Simulation summary

Compound  Symmetry  Case  Functional  Remark  Result  lab value
NiBiSe  No. 31  -  rVV10  -  cell volume per atom 22.0 Å³ per atom  -
Sc5Co4Ni  P4/mmm  +0.8% uniaxial strain along [100]  LDA  -  total magnetic moment per atom 0.00 Bohr magnetons per atom  -
AgTaO3  No. 12  (010) in-plane biaxial strain of -1.6%  PBEsol  -  cell volume per atom 14.2 Å³ per atom  unstrained AgTaO3 (R3c): volume = 12.10 Å³/atom (diffraction)
RbZn2BO3Cl2  No. 155  pressurized to 1.5 GPa  DD-RSH-CAM+SOC  -  calculated band gap E_g 8.63 eV  RbZn2BO3Cl2 (R32) at ambient pressure: optical gap = 6.25 eV (UV absorption edge)
Rh4Bi4Se3S  R3  -  GW (G0W0@PBEsol)  -  calculated band gap E_g 0.66 eV  -
KSr2O6I  No. 148  (11-20) in-plane biaxial strain of -0.75%  LDA  doubtful: the cells may differ in a second way, such as a distortion that only some of them made, so their differences needn't come from the stated change  cell volume per atom 14.8 Å³ per atom  -
thortveitite-type Sc2Ge2O7  -  -  r²SCAN+D3(BJ)  -  calculated minimum direct energy gap 5.218 eV  -
Pt7Cu  Fm-3m  -  PBEsol+SOC  -  calculated band gap E_g 0.00 eV  -
PtPdNi2Si2  No. 156  -  r2SCAN  -  intrinsic resistivity at 300 K 12.2 μΩ cm  -
HfTeSe2S2  No. 2  -  r2SCAN  doubtful: it includes the strain energy of another functional's geometry  ΔE_f -0.81 eV/atom  -
SrCaCdS3  No. 15  -  M08-HX  -  calculated minimum direct energy gap 5.640 eV  -
In2AlAs2Sb  No. 156  -  SCAN+rVV10  -  cell volume per atom 28.2 Å³ per atom  -
TiNbVBi  I4/mmm  -0.5% biaxial strain in the (100) plane  r2SCAN  without LO-TO splitting  highest optical phonon frequency at Γ 258 cm^-1  -
MgCdPt2In2  No. 115  -  PET-OMAD-S (machine-learned potential)  -  Hill-averaged shear modulus G_H 19.88 GPa; VRH-averaged elastic modulus E 55.61 GPa; elastic stiffness constant C11 116.3 GPa; elastic stiffness constant C12 78.85 GPa; elastic stiffness constant C13 78.20 GPa; elastic stiffness constant C33 118.9 GPa  -
Ga3NSb2  No. 22  -  PBEsol  -  density of states within about 0.4 eV of the Fermi energy 0.284 states/eV per atom  -
CdZnTe2  Pmc21  +4.5% shear strain between [100] and [001]  PBE0  -  calculated band gap E_g 2.41 eV  -
anti-Ruddlesden–Popper Ca4As2O  No. 139  using the Ca4P2O cell parameters  r2SCAN  -  calculated minimum direct energy gap 1.777 eV  -
ordered Mg0.5Zn0.5O  No. 123  uniaxially strained by +1% along [110]  HSE06  -  calculated band gap E_g 3.39 eV  Mg0.5Zn0.5O (alloy): band gap = 4.5 eV (film, metastable solid solution)
Ba2CuO3  No. 71  (001) in-plane biaxial strain of -0.75%  r2SCAN  -  density of states within about 0.2 eV of the Fermi energy 0.115 states/eV per atom; elastic strain energy 0.937 meV/atom; average in-plane stress (tensile positive) -1.203 GPa  -
ScZnAlO4  No. 160  -  PBEsol  -  elastic stiffness constant C33 301.6 GPa; elastic stiffness constant C44 62.83 GPa; polycrystalline Poisson's ratio ν (Hill average) 0.331; longitudinal acoustic velocity (polycrystalline average) 7.927 km/s; transverse elastic wave velocity in the polycrystal 3.983 km/s; elastic-constant Debye temperature T_D 602.7 K  -
NbTiAl  No. 74  -  PET-OMat-S (machine-learned potential)  -  Hill-averaged shear modulus G_H 62.52 GPa; VRH-averaged elastic modulus E 161.9 GPa; polycrystalline Poisson's ratio ν (Hill average) 0.295; longitudinal acoustic velocity (polycrystalline average) 6.280 km/s; transverse elastic wave velocity in the polycrystal 3.389 km/s; elastic-constant Debye temperature T_D 437.5 K  -
Ti3Te  No. 63  -  LDA  -  density of states within about 0.2 eV of the Fermi energy 0.914 states/eV per atom  -
ZrOsSi  No. 189  -  HSE06  -  calculated band gap E_g 0.00 eV  ZrOsSi (Pnma): band gap = 0 eV (a metal, no gap)
NbS  No. 187  -  PBEsol+DMFT  -  maximum dynamically screened moment of a d shell in the paramagnetic state 0.110 μ_B; largest equal-time local magnetic moment of any d shell 1.713 μ_B; ratio of the quasiparticle effective mass to the band mass 1.114  -
SrZnO2  Cmcm  -  PBEsol  -  ΔE_f -2.15 eV/atom  -
ScBa2TaO6  No. 38  -  r2SCAN  doubtful  hole effective mass (harmonic mean over directions) 1.718 m_0  -
ordered CaSe0.25Te0.75  No. 65  uniaxially strained by -3% along [010]  r2SCAN  -  calculated band gap E_g 1.88 eV  -
MgCdPd3Si  No. 160  uniaxially strained by -0.8% along [1-100]  MACE-MPA-0 (machine-learned potential)  -  cell volume per atom 16.4 Å³ per atom  -
orthorhombic perovskite MgTiO3  No. 62  -  PBEsol  -  cell volume per atom 9.8 Å³ per atom  MgTiO3 (R-3): volume = 10.25 Å³/atom (diffraction)
AgCuSn  No. 107  -  HSEsol  -  cell volume per atom 17.3 Å³ per atom  -
HfWN  P31m  -  HSE06  -  calculated band gap E_g 0.00 eV  -
Rb2PdHg2Cl8  No. 12  +2.25% [010]/[001] shear strain  r2SCAN  -  average distance from each atom to its closest neighbor 2.488 Å; minimum distance from Rb to its nearest neighbors 3.364 Å; longest Rb bond length in the first coordination shell 3.674 Å  -